Simulation summary

Calculations on the (121) surface of SrTa4C4 in I4/m with PBEsol yield a surface energy of 2.26 J/m².

With HSE06, we obtain for MgZn<sub>3</sub>O<sub>4</sub> in No. 221 a formation energy of -1.76 eV per atom.

With LDA, we obtain for Au<sub>5</sub>Zn in No. 12 a magnetic moment of 0.00 μB per atom.

Calculations on magnesium gallium selenide in No. 10 with HSE06 yield a theoretical least direct gap of 2.26 eV. In the lab, MgGa2Se4 (defect chalcopyrite-like, tetragonal, I-4) shows a band gap of 2.96 eV (powder, 300 K, UV-Vis-NIR diffuse reflectance).

Calculations on CsRbNa<sub>2</sub>ZrO<sub>4</sub> in No. 46 with r2SCAN+rVV10 yield a volume of 19.2 Å³ per atom.

With r²SCAN, we obtain for CsSc<sub>3</sub>Te<sub>4</sub> in No. 166 a bulk modulus of 42 GPa.

With HSE06, we obtain for antifluorite lithium telluride a theoretical least direct gap of 4.02 eV.

With r²SCAN, we obtain for a Ti<sub>3</sub>Al<sub>25</sub>(02-27) slab in No. 166 a surface energy of 1.06 J/m².

With r2SCAN+rVV10, we obtain for CuBe<sub>2</sub>GaTe<sub>4</sub> in No. 82 a density of 5.60 g/cm³, an energy above competing phases of 13 meV/atom and a cohesive energy of 3.50 eV/atom.

Calculations on Ba<sub>7</sub>LaMnNb<sub>15</sub>O<sub>48</sub> in No. 1 with r²SCAN yield a formation energy of -3.08 eV per atom.

Calculations on Ba<sub>8</sub>Ti<sub>3</sub>Ta<sub>4</sub>O<sub>24</sub> in No. 164 with HSE06 yield a theoretical band gap of 3.43 eV.

With r²SCAN, we obtain for the (221) surface of Ta6NiOs in Pm-3 (no spin) a work function of 3.94 eV.

Calculations on Be2AlSbTe2 in Cc with HSE06 yield a theoretical least direct gap of 2.35 eV and a theoretical band gap with spin-orbit coupling of 1.92 eV.

With r²SCAN, we obtain for a neutral Ge-site vacancy (v<sub>Ge</sub>) in V<sub>2</sub>Ge<sub>2</sub>N in No. 194 a change of the net moment by a vacancy of 0.10 μB.

With r²SCAN, we obtain for the (10-11) surface of Ti4CuO2 in P63/mmc a surface energy of 1.84 J/m².

With r²SCAN, we obtain for a He interstitial (He<sub>i</sub>) in anatase-type zirconia a binding energy of one added He atom of -0.76 eV, a volume that one added He atom takes up of 1.2 Å³ and a change of the cell's net moment with one He atom added of 0.00 μB.

With r2SCAN+rVV10, we obtain for Sc<sub>8</sub>HTe<sub>12</sub> in No. 38 (spin-restricted) a theoretical band gap of 0.00 eV.

Calculations on Rb<sub>3</sub>Sc<sub>2</sub>AlF<sub>12</sub> in No. 2 (spin-restricted) with r²SCAN yield a density of 3.51 g/cm³ and a cohesive energy of 5.14 eV/atom.

With SCAN, we obtain for W<sub>2</sub>Be<sub>3</sub>Si in No. 194 a volume of 10.8 Å³ per atom.

With HSE06, we obtain for NaSnP in No. 186 a theoretical least direct gap of 1.81 eV.

Calculations on a Ti<sub>3</sub>MoC<sub>4</sub>(10-12) slab in No. 194 with r²SCAN yield a surface energy of 2.92 J/m².

Calculations on In<sub>4</sub>Sb<sub>3</sub>P in No. 25 with r2SCAN+rVV10 yield a volume of 32.2 Å³ per atom.

Calculations on CdIn<sub>2</sub>GeN<sub>4</sub> in No. 7 with r²SCAN yield a formation energy of -0.09 eV per atom.

With r2SCAN+rVV10, we obtain for KNbTe<sub>2</sub> in No. 194 a formation energy of -0.80 eV per atom.